Computed values

* Li3Bi [P63/mmc], +0.8% uniaxial strain along [11-20]: PET-OMat-S (machine-learned potential) cell volume per atom 21.4 A^3/atom
* monoclinic ordered GeS0.5Te0.5 [#8], -1.2% uniaxial strain parallel to [100]: rev-vdW-DF2 cell volume per atom 24.8 A^3/atom
* tetragonal NiHgPb4 [#97]: PBE cell volume per atom 26.2 A^3/atom
* monoclinic Al4Ga4P5As3 [#8]: PBE cell volume per atom 21.9 A^3/atom
* cubic Mg2ZnPd [#225]: PET-OMat-S (machine-learned potential) cell volume per atom 16.8 A^3/atom
* tetragonal NiCu [#129]: EAM (force field) cell volume per atom 11.4 A^3/atom
* hexagonal ordered Sn0.5Si0.5O2 [#173], pressurized to 12 GPa: PBE cell volume per atom 15.8 A^3/atom
* trigonal ordered InAs0.5Sb0.5 [#156], -3% uniaxial strain parallel to [0001]: PBE cell volume per atom 32.2 A^3/atom
* hexagonal Zr4AlSn [#187]: PBEsol cell volume per atom 20.7 A^3/atom
* Ga6NP5 [C222]: PBE cell volume per atom 19.1 A^3/atom
* monoclinic LaAsP2 [#12]: PET-OMat-S (machine-learned potential) cell volume per atom 21.6 A^3/atom
* stishovite (SiO2), pressurized to 4 GPa: BKS (force field) cell volume per atom 7.6 A^3/atom [experimental value: SiO2 (P42/mnm) at ambient pressure: volume 7.75 Å³/atom (diffraction)]